1. rock salt YbS (Fm-3m): GGA-PBE (remark: 4f levels left out) calculated smallest direct gap 2.897 eV
2. Lu3GaO6 (Cm): HSE06@PBE calculated smallest direct gap 4.632 eV
3. WSeTe, two-dimensional (2D) nanosheet, strained +1.2% along both in-plane axes: HSE06@PBE calculated smallest direct gap 1.603 eV
4. La2O3 (P-3m1), at the lattice parameters of Y2O3: mBJ calculated smallest direct gap 4.894 eV [measured: La2O3 (C-form, Ia-3): optical gap 5.6 eV (film, onset of strong absorption, UV absorption edge)]
5. MoWSi4 (P2): HSE06 hybrid DFT calculated smallest direct gap 1.079 eV
6. Ga4Cl7 (R-3m): rev-vdW-DF2 calculated smallest direct gap 3.034 eV
7. CdPbRb2I6 (P4/mmm): r2SCAN meta-GGA calculated smallest direct gap 1.892 eV
8. TiHfO4 (Pc), +3.6% [010] uniaxial strain, lateral dimensions fixed: GLLB-SC calculated smallest direct gap 4.976 eV
9. In2ClBr (P4/mmm): DFT-LDA calculated smallest direct gap 0.583 eV
10. AlBN2 (Pmma), under 4.5 GPa pressure: GW (G0W0 from PBE) calculated smallest direct gap 3.847 eV
11. InScN2 (R-3m): GGA-PBEsol calculated smallest direct gap 2.553 eV
12. TiZrHf2O8 (Pmm2): WC calculated smallest direct gap 2.887 eV
13. InGa3S4 (P3m1), -1.5% uniaxial strain along [1-100]: HSE06@PBE calculated smallest direct gap 2.145 eV
14. KLuTe2 (I4/mcm): GGA-PBEsol calculated smallest direct gap 1.515 eV
15. Pb2SSe (Amm2): HSE06@PBE calculated smallest direct gap 1.330 eV [measured: PbS0.5Se0.5 (alloy, Fm-3m): band gap 0.33 eV (300 K)]
16. GeS2 (Ibam), +1.2% biaxial strain in the (001) plane: DFT-LDA calculated smallest direct gap 1.798 eV
17. GaAl2In3Se6, two-dimensional (2D) nanosheet, +0.75% uniaxial strain along the shortest lattice vector: HSE06@PBE calculated smallest direct gap 2.412 eV
18. 4H-SiC (P6_3mc), biaxial ε_∥ = -1%, (11-20) plane: PBE0@PBE calculated smallest direct gap 5.083 eV [measured: unstrained SiC (3C, F-43m): smallest direct gap 6.0 eV (298 K)]
19. PbCaF4 (R-3m), (0001) biaxial strain, ε_∥ = +2%, ε_⊥ = 0: HSE06@PBE calculated smallest direct gap 6.271 eV
20. Al5Y2BN8 (P3m1), under 9 GPa pressure: r2SCAN meta-GGA calculated smallest direct gap 2.767 eV
21. MoSSe (P-6m2): PBE+D3(BJ) calculated smallest direct gap 0.319 eV
22. wurtzite CdS, biaxial ε_∥ = -1.5%, (0001) plane: HSE06 hybrid DFT calculated smallest direct gap 2.127 eV [measured: unstrained CdS (P63mc): band gap 2.4 eV (bulk)]
23. Al3Se2S, two-dimensional (2D) nanosheet: GGA-PBEsol calculated smallest direct gap 1.927 eV
24. Bi2Sb4Se6Te3, sheet, -1.2% biaxial strain in its plane: HSE06@PBE calculated smallest direct gap 1.557 eV